First-principles data

formula	symmetry	case	experiment	method	remark	mean atomic volume [Å^3/atom]
La2GaFeO6	R-3	-	-	SevenNet-l3i5 (machine-learned potential)	not the ground state	12
InGaAl4P2As4	Cm	-	-	AM05	-	23
Cu3ZnGa2	P4/mmm	-	-	MACE-MPA-0 (machine-learned potential)	-	14
Nb2Ni3RhAl6	I4mm	-	-	HSE	-	14
MoZr3Nb2N6	P-6m2	-	-	GGA-PBEsol	-	11
NbAg2	P6/mmm	-	-	HSE	-	17
Fr3CsPt2H4	Amm2	-	-	r²SCAN	-	27
VRh	Cmmm	-	VRh (P4/mmm): volume = 13.58 Å³/atom (diffraction)	r2SCAN+SOC	-	13
FeCoTe2	P-3m1	-	-	PET-OMat-S (machine-learned potential)	-	17
n = 2 Ruddlesden–Popper Sr3Ti2O7	-	-	volume = 12.92 Å³/atom (diffraction)	MACE-MPA-0 (machine-learned potential)	-	13
ScLuO3	P-6m2	-	-	GGA-PBEsol	-	16
wurtzite BeO	P63mc	at 6 GPa	BeO (P63mc) at ambient pressure: volume = 6.90 Å³/atom (diffraction)	GGA-PBEsol	-	7
LaMnSbO6	P312	-1% biaxial strain in the (10-10) plane	-	MACE-MPA-0 (machine-learned potential)	-	13
Mn3Ir	Pm-3n	-	-	r²SCAN	not the ground state	15
BeCd4Te5	I-4	at 2 GPa	-	WC	-	30
Sn2Se3	C2/m	-	-	rVV10	-	27